First-principles data

Crystal, Space group, System, Method, Result, experiment
tetragonal AgBa2Sn4Zn3, "P-4m2, no. 115", "neutral native Ba interstitial (Ba_i), 30-atom supercell", r²SCAN+SOC, DOS near E_F (about ±0.4 eV) 0.304 states/eV per atom, -
hexagonal C2Mo3N2Ta, "P-6m2, no. 187", "Cl-on-C substitution (ClC), 1 of 8 replaced", r²SCAN+SOC, DOS near E_F (about ±0.4 eV) 0.276 states/eV per atom, -
hexagonal Mg2RhSi, "P6_3/mmc, no. 194", "neutral vacancy on the Rh sublattice (VRh), 32-atom supercell", HSE06, DOS near E_F (about ±0.4 eV) 0.180 states/eV per atom, -
tetragonal PPd5Sn, "P4/mmm, no. 123", -, PBEsol, DOS near E_F (about ±0.4 eV) 0.406 states/eV per atom, -
trigonal S2SeY3, "P-3m1, no. 164", "neutral native S interstitial (S_i), 24-atom supercell", PBEsol, DOS near E_F (about ±0.4 eV) 0.411 states/eV per atom, -
rhombohedral Ir2La6NiPt, "R3, no. 146", "neutral H at an interstitial site (H_i), 30-atom supercell", HSE06, DOS near E_F (about ±0.4 eV) 0.592 states/eV per atom, -
tetragonal Cu2MnPt, "P4/mmm, no. 123", "neutral Mn antisite on the Pt site (MnPt), 32-atom supercell", r²SCAN, DOS near E_F (about ±0.4 eV) 0.298 states/eV per atom; spin polarization near the Fermi level -22.67 %; total spin moment m_s of the cell 40.36 Bohr magnetons; maximum site-projected spin moment 4.154 Bohr magnetons, -
IrPd2Te6, P-31m, -, HSE06, DOS near E_F (about ±0.4 eV) 0.291 states/eV per atom, -
tetragonal Pt8Rh, "I4/mmm, no. 139", "Pd-on-Pt substitution (PdPt) (next to 11 Pt and 1 Rh), 1 of 24 replaced", PBEsol, DOS near E_F (about ±0.4 eV) 1.574 states/eV per atom, -
rhombohedral C5Ti8, "R-3m, no. 166", "Zr-on-Ti substitution (ZrTi) (4-fold site), 3.12% Zr-doped", LDA, DOS near E_F (about ±0.4 eV) 0.526 states/eV per atom, -
gamma′-Co4N, -, -, AM05, DOS near E_F (about ±0.4 eV) 1.259 states/eV per atom; spin polarization near the Fermi level -72.23 %; maximum site-projected spin moment 1.908 Bohr magnetons, "Co4N (Pm-3m): ordered moment 1.48 μB (film, for Co, 300 K, XMCD)"
AlB2-type B2Zr, "P6/mmm, no. 191", "Ir-on-Zr substitution (IrZr), 1 of 8 replaced", mBEEF, DOS near E_F (about ±0.4 eV) 0.216 states/eV per atom, -